Calculated properties

Calculations on YLa (P-6m2, hexagonal) with PET-OMat-S (machine-learned potential) (remark: without LO-TO splitting) yield a top optical phonon of 77 cm⁻¹.
With DFT (r2SCAN), we obtain for ordered In0.8Al0.2Sb0.6As0.4 (Imm2, orthorhombic) a volume of 31.2 Å³ per atom.
Calculations on KLiTe (P4/nmm) with mBEEF yield an energy of formation of -1.24 eV per atom.
Calculations on ordered In0.4Sc0.2Al0.4N (R3m, rhombohedral) (on the lattice of In2GaAl2N5) with DFT (r2SCAN) (remark: without LO-TO splitting) yield a top optical phonon of 861 cm⁻¹.
With DFT (LDA), we obtain for Ta2AuZn (P4/mmm, tetragonal) a density of states within about 0.2 eV of the Fermi level of 0.539 states/eV per atom and a mean Fermi velocity of 5.516 10⁵ m/s.
Calculations on MoRh2Cu (I4/mmm, tetragonal) with PET-MAD-S 1.6 (machine-learned potential) yield a highest zone-centre vibration of the computed cell of 240.7 cm⁻¹.
Calculations on RbNaCdTe2 (I-4m2, tetragonal) with r²SCAN+D3(BJ) yield a static permittivity of 11.3.
With hybrid DFT (HSE06), we obtain for SrThF6 (Fm-3m, cubic) a mean electron mass of 0.66 electron masses.
Experiment gives unstrained Mg (P63/mmc) a band gap of 0 eV (a metal, no gap). Calculations on hcp Mg (-3.6% uniaxial strain along [11-20], other dimensions held) with WC yield a calculated band gap of 0.00 eV.
Calculations on LaY2NC2 (P-3m1, trigonal) (-2% biaxial strain in the (0001) plane) with AM05 yield a density of states within about 0.2 eV of the Fermi level of 1.083 states/eV per atom, an energy relative to the unstrained cell of 9.770 meV/atom and a mean in-plane stress, positive in tension of -4.959 GPa.
With DFT-PBEsol, we obtain for NaAgLiSb (P63mc, hexagonal) an elastic Debye temperature of 223.2 K.
Calculations on HfTi2In (Pmmm, orthorhombic) with DFT (LDA) yield a volume of 18.0 Å³ per atom.
With PET-OMAD-S (machine-learned potential), we obtain for CaSiPAs (I212121) a lowest optical phonon at the zone centre (negative if imaginary) of 65.82 cm⁻¹.
With r²SCAN+D3(BJ), we obtain for Se2S (C2, monoclinic) (remark: doubtful: it relaxed to a cell whose proportions differ from the given one's by over 8%) a calculated band gap of 1.51 eV.
With DFT-PBEsol, we obtain for Ta2WAl (Fm-3m) a lowest optical phonon at the zone centre (negative if imaginary) of 102.5 cm⁻¹.
Calculations on PtRuCuAl (P42/mmc) (on the lattice of PtAgCuAl) with DFT-PBEsol yield a resistivity from phonons at 300 K (in the basal plane) of 49.34 μΩ cm, a resistivity from phonons at 300 K (along c) of 54.37 μΩ cm, an electron-phonon coupling constant λ of 0.671 and an electrons' mean free path at 300 K of 1.896 nm.
With DFT (r2SCAN), we obtain for Sc3RuRh2Ga3 (P-62m, hexagonal) a density of states within about 0.2 eV of the Fermi level of 0.714 states/eV per atom.
Calculations on Si3CGe2 (I-4m2) (-3.6% uniaxial strain along [110]) with hybrid DFT (HSE06) yield a volume of 16.8 Å³ per atom.
Calculations on GaBP2 (Cm, monoclinic) with PBEsol+D3 yield a volume of 15.4 Å³ per atom.
Calculations on ordered NaSbS0.5TeSe0.5 (P1, triclinic) with hybrid DFT (HSE06) yield a volume of 30.7 Å³ per atom.
Calculations on Li4HCl2Br (P2/m, monoclinic) with vdW-DF3-opt2 (remark: doubtful: it includes the strain energy of another functional's geometry) yield an energy of formation of -1.50 eV per atom.
Calculations on rock-salt HfC (+3% biaxial strain in the (111) plane, other dimensions held) with DFT-PBEsol yield a density of states within about 0.2 eV of the Fermi level of 0.150 states/eV per atom, an energy relative to the unstrained cell of 39.60 meV/atom and a mean in-plane stress, positive in tension of 16.25 GPa.
With r²SCAN+rVV10, we obtain for Ti4WRu3 (P4/mmm) (on the lattice of Ti4WCo3) (remark: doubtful) a density of states within about 0.2 eV of the Fermi level of 0.499 states/eV per atom.
Calculations on TiRhCuGa (F-43m, cubic) (+2.4% biaxial strain in the (111) plane) with PET-OMat-S (machine-learned potential) (remark: without LO-TO splitting) yield a top optical phonon of 224 cm⁻¹.